First-principles data

With DFT-HSE06, we obtain for Mg₃HgZn₂S₆ (space group P1) (ordered P1 structure with 50% unlike-atom pairs) (remark: doubtful: it includes the strain energy of another functional's geometry) a ΔE relative to the Cm ordered structure (33% unlike pairs) of -1.191 meV/atom.
With v2-sregTM, we obtain for Sr₂AgAuBi₂ (space group P4̄m2) (+1% axial strain in the [100] direction) a DOS within ~0.2 eV of E_F of 0.084 states/eV per atom.
Calculations on A15 Mo₃Pt (space group Pm3̄n) (at 5 gigapascals) with HSE12s (remark: doubtful: the cells may be in different spin or electronic states, so their differences needn't come from the stated change) yield a DOS within ~0.2 eV of E_F of 0.667 states/eV per atom.
With EAM (force field), we obtain for iron platinum (FePt) (space group Pm3̄m) (remark: not the ground state) a V/N of 12.3 Å3/atom. Experiment gives FePt (P4/mmm) a volume of 13.70 Å³/atom (diffraction).
Calculations on ZnIn2Se4 (space group R3m) with SevenNet-0+D3(BJ) (machine-learned potential) yield an elastic modulus C44 of 4.33 GPa and a ν (Hill average) of 0.392.
Calculations on Sn₃ZnSe₄ (space group R3̄m) with DFT-r2SCAN yield a V/N of 25.1 Å3/atom.
Calculations on Ca₂AuCu₄As₃ (space group P4̄m2) (-1.2% equibiaxial strain in (001)) with DFT-r2SCAN yield a V/N of 17.5 Å3/atom.
With DFT-PBEsol, we obtain for InGaAl8As4Sb6 (space group Pm) a V/N of 27.1 Å3/atom.
Calculations on ordered Mg₀.₅Zn₀.₅PbTe₂ (space group R3m) with OFR2 (remark: doubtful: it includes the strain energy of another functional's geometry) yield a formation energy of -0.43 eV/atom.
With r2SCAN+rVV10, we obtain for ordered TiS₁.₅Te₀.₅ (space group P3m1) (at 2 gigapascals) a DOS within ~0.2 eV of E_F of 0.317 states/eV per atom.
With M06-SX, we obtain for sudovikovite (platinum diselenide) a calculated energy gap of 0.00 eV. Experiment gives PtSe2 (1T, P-3m1) a band gap of 0.62 eV (film, bilayer, scanning tunneling spectroscopy).
Calculations on Fe₂Pd₂Ni₅ (space group C2/m) (+1.5% equibiaxial strain in (010)) with PBEsol+DMFT yield a calculated energy gap of 0.00 eV.
Calculations on plutonium dodecaboride (PuB₁₂) (space group Fm3̄m) with PBEsol+D3(BJ)-ATM yield a V/N of 7.7 Å3/atom.
With DFT-PBEsol, we obtain for KNaMnH₆ (space group P4/nmm) a theoretical density of 1.829 g/cc, a mean nearest-neighbor separation of 1.857 angstrom, an a of 5.397 angstrom and a length of lattice vector c of 7.673 angstrom.
Calculations on ordered Al₀.₅Ga₀.₅ (space group R3̄m) (-0.5% equibiaxial strain in (0001)) with DFT-PBEsol (remark: doubtful: the k-mesh, or the interpolation on it, may be too coarse) yield a V/N of 16.6 Å3/atom.
Calculations on rhombohedral aluminum carbide with r2SCAN+rVV10 yield a CBM effective mass of 0.35 m_0.